Crystal; Space group; Case; Method; Remark; Result; experiment
Ge3N8Si2Sn; Pm, no. 6; -1.6% uniaxial strain along [010]; HSE06@PBE; -; theoretical band-gap energy 3.60 eV; -
titanium iridium nickel silicide (Ti4IrNi3Si4); Pm, no. 6; -; optB86b-vdW; doubtful: it includes the strain energy of another functional's geometry; formation energy -0.87 eV per atom; -
VZr; Pm-3m; -; SCAN; "not the ground state; doubtful"; average volume per atom 19.3 Å³ per atom; -
TaNb2Ru9; Cmmm; -; PBEsol; -; formation energy -0.15 eV per atom; -
CdSeTe5Zn5; P3m1, no. 156; -; SevenNet-l3i5 (machine-learned potential); -; "Hill-averaged shear modulus GH 17.03 GPa; aggregate Young's modulus Y (VRH) 45.06 GPa; C11 64.60 GPa; C12 34.13 GPa; C13 25.60 GPa; C33 82.99 GPa"; -
Ge2MgO6Zn; R3, no. 146; +1.6% uniaxial strain along [0001]; r²SCAN+rVV10; -; theoretical band-gap energy 3.56 eV; -
silica (SiO2); Pna2_1, no. 33; -; PBE; -; Debye characteristic temperature from elastic data 501.8 K; SiO2 (alpha-quartz, P3121): Debye temperature = 572 K (single crystal, 298 K, from elastic constants)
SiC; P63/mmc; -; PBE; -; "mass per unit volume 3.925 g/cm^3; mean nearest-neighbour distance 2.040 Å; length of lattice vector a 2.871 Å; c lattice constant 4.753 Å; minimum nearest-neighbour distance for Si 2.040 Å"; SiC (α (6H), P63mc): density = 3.2 g/cm³
GaGe2ScTe5; P3m1, no. 156; +1% biaxial strain in the (0001) plane; LDA; -; mean density of states in a window of roughly ±0.2 eV centred on EF 0.414 states/eV per atom; -
cadmium zinc indium oxide (CdZnIn4O8); F-43m, no. 216; +1.5% uniaxial strain along [001]; PBE; -; conduction-band effective mass 0.16 m_0; -
AsGaInP; P3m1, no. 156; +2.25% uniaxial strain along [0001], other dimensions held; PBEsol; -; softest optical mode frequency at q = 0 (negative if unstable) 54.89 1/cm; -
ordered Al0.8Ga0.2N; R3m, no. 160; -; PET-MAD-S 1.6+D3(BJ) (machine-learned potential); -; B0 197 GPa; -
ordered Ge0.5Si2.5N4; I-4, no. 82; -; HSE06@PBE; -; theoretical lowest direct bandgap 5.382 eV; -
CsPbI3; Pm-3m; -; PBEsol; -; "C44 3.50 GPa; Poisson's ratio (Hill) 0.311; polycrystalline P-wave velocity 2.349 km s⁻¹; isotropic aggregate VS 1.229 km s⁻¹; Debye characteristic temperature from elastic data 112.2 K"; -
molybdenum indium telluride (Mo3InTe3); P6_3/m, no. 176; +2% uniaxial strain along [11-20]; LDA; -; "strain energy Es 1.209 meV atom⁻¹; uniaxial stress (+ tensile, − compressive) 0.792 GPa"; -
lithium scandium telluride (LiScTe4); P2_1/c, no. 14; +1.5% shear strain between [010] and [001]; PBEsol; -; "strain energy Es 0.230 meV atom⁻¹; tangential stress 0.194 GPa"; -
wurtzite aluminum phosphide; P6_3mc, no. 186; -; PET-MAD-S 1.6+D3(BJ) (machine-learned potential); -; average volume per atom 20.3 Å³ per atom; -
zirconium nitride chloride (ZrNCl); -; isolated sheet, +0.75% uniaxial strain in its plane, at right angles to a shortest lattice vector; r2SCAN; -; softest optical mode frequency at q = 0 (negative if unstable) 120.9 1/cm; -
tungsten (W); Fm-3m, no. 225; -; PBE; -; average volume per atom 16.4 Å³ per atom; W (Im-3m): volume = 15.85 Å³/atom (diffraction)
O6Si2Sn; C2, no. 5; -; RPBE; doubtful; hole eff. mass (directional harmonic avg.) 2.872 m_0; -
Co3Ge2PdSi2; Pm, no. 6; -; SevenNet-l3i5 (machine-learned potential); doubtful: it relaxed to a cell whose proportions differ from the given one's by over 8%; B0 145 GPa; -
HfSnS2Se2; P3m1; +2% biaxial strain in the (0001) plane, other dimensions held; optB88-vdW; -; theoretical lowest direct bandgap 0.693 eV; -
lead zirconium tin oxide (Pb2ZrSnO6); Pmm2, no. 25; -; r2SCAN; -; hole eff. mass (directional harmonic avg.) 0.671 m_0; -
infinite-layer CaCoO2; P4/mmm, no. 123; +1% uniaxial strain along [100]; PBE; -; "mean density of states in a window of roughly ±0.2 eV centred on EF 0.766 states/eV per atom; average Fermi velocity 2.702 10⁵ m/s; spin polarization around the Fermi energy -74.92 %; largest single-site spin moment (m_max) 1.745 μ_B; strain energy Es 0.623 meV atom⁻¹; uniaxial stress (+ tensile, − compressive) 1.533 GPa"; -